Calculated properties

Formula & Space group & Case & Theory & Result & experiment \\
\hline
Ba4Bi2S(001) surface & C2/m, No. 12 & slab thickness = 8.4 Å & HISS+SOC & computed smallest direct gap 0.963 eV & - \\
NbSn2PtTe7Se & Pm, No. 6 & - & r2SCAN+D3(BJ) & density 7.072 g/cm³; mean distance to the nearest neighbour 2.705 Å; lattice constant a 6.164 Å; lattice constant b 7.971 Å; lattice constant c 7.158 Å; β of the conventional cell 90.41 ° & - \\
Mg2Si & Pnma & - & PET-OMat-S (machine-learned potential) & formation energy -0.10 eV per atom & Mg2Si (Fm-3m): formation enthalpy = -67 kJ/mol \\
FePt (iron platinum) & C2/m, No. 12 & (100)-oriented surface, slab thickness = 13.0 Å & DFT-PBEsol & magnetic moment 1.64 μB per atom & - \\